formula & space group & system & theory & remark & result & lab value \\
\hline
RbMgTlF$_{4}$ & I4mm, no. 107 & +2.4% (001) biaxial strain, out-of-plane dimension fixed & PBE0+SOC & - & calculated energy band gap 5.98 eV & - \\
K$_{2}$V$_{2}$Br$_{5}$Cl & Amm2, no. 38 & fixed Rb$_{2}$V$_{2}$Br$_{5}$Cl cell & HISS & - & magnetic moment 0.60 μB per atom & - \\
MgGaNO & Pca2$_{1}$, no. 29 & - & r²SCAN & - & static k value 7.8 & - \\
KIO$_{3}$ & Pmn2$_{1}$, no. 31 & - & r²SCAN & - & frequency of the lowest Γ-point optical mode (negative values denote imaginary frequencies) -72.24 cm⁻¹ & - \\
YAuZn$_{2}$Ge & I4mm, no. 107 & - & PET-OMat-S (machine-learned potential) & - & formation energy from the elements -0.55 eV per atom & - \\
Ta2SiC & Immm & - & r²SCAN & - & ρ 11.40 g/cc; nearest-neighbor distance averaged over all atoms 2.243 Å; lattice parameter a 2.979 Å; b-axis length 5.245 Å; cell parameter along the c axis 7.494 Å; Ta-site bond length averaged over the 2 nearest neighbours 2.077 Å & - \\
V5Ru & Cmmm & -1.5% biaxial strain in the (100) plane & r²SCAN & - & average DOS within approximately ±0.2 eV of the Fermi level 0.889 states/eV per atom; energy relative to the unstrained structure 5.103 meV atom⁻¹; ⟨σ$_{∥}$⟩ (tension positive) -4.566 GPa & - \\
AlN & R3m & - & HSE06 & - & calculated minimum vertical band gap 5.562 eV & AlN (F-43m): smallest direct gap 5.93 eV (film, spectroscopic ellipsometry) \\
Ru2Rh & R32 & - & vdW-DF-C09 & - & calculated energy band gap 0.00 eV & - \\
Hf2ZrTaTi8 & C2/m & - & r2SCAN+SOC & doubtful: it includes the strain energy of another functional's geometry & formation energy from the elements 0.03 eV per atom & - \\
ZnCdGa$_{4}$O$_{8}$ & C2/m, no. 12 & - & r²SCAN & doubtful & directional harmonic mean hole mass ⟨1/m$_{h}$*⟩⁻¹ 1.614 m₀ & - \\
In$_{2}$ScTi$_{5}$Ag$_{4}$ & I4/mmm, no. 139 & - & r²SCAN & - & magnetic moment 0.54 μB per atom & - \\
K$_{2}$Na$_{2}$MgZn$_{3}$P$_{4}$ & Fmm2, no. 42 & uniaxially strained by +3% along [100] & r²SCAN & - & energy relative to the unstrained structure 4.433 meV atom⁻¹; uniaxial stress (tension positive) 2.116 GPa & - \\
Au$_{3}$NbTe$_{4}$ & P-43m, no. 215 & - & LDA & doubtful & CBM effective mass 0.97 m₀ & - \\
MnCuZn$_{6}$ & P4/mmm, no. 123 & (001)-plane biaxial strain: +1% & r²SCAN & - & average DOS within approximately ±0.2 eV of the Fermi level 0.264 states/eV per atom; spin polarization around the Fermi energy -27.16 %; maximum local spin moment 3.664 μB; ⟨σ$_{∥}$⟩ (tension positive) 0.873 GPa & - \\
Hf4SnPbAs6 & I-42m & +1.6% biaxial strain in the (100) plane & SevenNet-l3i5 (machine-learned potential) & - & energy relative to the unstrained structure 6.870 meV atom⁻¹; ⟨σ$_{∥}$⟩ (tension positive) 3.296 GPa & - \\
TiRuAl$_{2}$ & F-43m, no. 216 & - & MS2 & - & calculated energy band gap 0.43 eV & - \\
Ga2AlN2As & Cm & on the lattice of Ga2AlN2P & PBEsol & without LO-TO splitting & highest optical phonon frequency at Γ 674 cm⁻¹ & - \\
SrScPt$_{2}$Zn & I-4m2, no. 119 & - & r2SCAN+SOC & - & formation energy from the elements -0.94 eV per atom & - \\
GaAl$_{2}$P$_{2}$As & P3m1, no. 156 & at 1 gigapascals & evGW@r2SCAN & - & calculated minimum vertical band gap 2.978 eV & - \\
CoAl2 & Fm-3m & - & vdW-DF-C09 & - & formation energy from the elements -0.27 eV per atom & - \\
Pt$_{2}$GaSi & P4/mmm, no. 123 & - & PBEsol & - & K$_{0}$ 184 GPa & - \\
chalcostibite CuSbS$_{2}$ & - & (100)-plane biaxial strain: -2.4% & PET-OMat-S+D3(BJ) (machine-learned potential) & - & lattice thermal conductivity at room temperature, averaged over x, y and z 3.738 W m⁻¹ K⁻¹; average κ$_{L}$ at room temperature (isotopically pure) 3.754 W m⁻¹ K⁻¹ & unstrained CuSbS2 (Pnma): thermal conductivity 1.5 W/(m K) (300 K) \\
GeHfO$_{4}$ & C222$_{1}$, no. 20 & - & SevenNet-l3i5 (machine-learned potential) & - & mean atomic volume 25.6 Å3/atom & GeHfO4 (I41/a): volume 10.34 Å³/atom (diffraction) \\
K$_{2}$CdSnS$_{4}$ & I-42m, no. 121 & +1.5% (110) biaxial strain, out-of-plane dimension fixed & SCAN0 & - & calculated minimum vertical band gap 4.119 eV & - \\
Cu$_{2}$IrAg & P4/mmm, no. 123 & - & HSE03 & without LO-TO splitting & highest optical phonon frequency at Γ 235 cm⁻¹ & - \\
V$_{6}$CuNi & Pm-3, no. 200 & - & PET-OMat-S (machine-learned potential) & - & K$_{0}$ 173 GPa & - \\
Li$_{2}$TlGaTe$_{4}$ & I-4, no. 82 & - & PBEsol & - & calculated energy band gap 0.99 eV & - \\
CaScZnGa & F-43m, no. 216 & - & PBEsol & - & average DOS within approximately ±0.2 eV of the Fermi level 0.531 states/eV per atom; average Fermi velocity 4.245 10⁵ m/s; G$_{Hill}$ 37.89 GPa; polycrystalline Young's modulus (Hill) 93.75 GPa; C11 89.80 GPa; C12 44.26 GPa & - \\
BaHfRuAs2 & I-4m2 & - & PBEsol+DMFT & - & calculated energy band gap 0.00 eV & - \\
NaAgTe & F-43m, no. 216 & - & PBEsol & - & calculated energy band gap 0.45 eV & - \\
La2ScAg & P4mm & - & SCAN & - & mean atomic volume 28.7 Å3/atom & - \\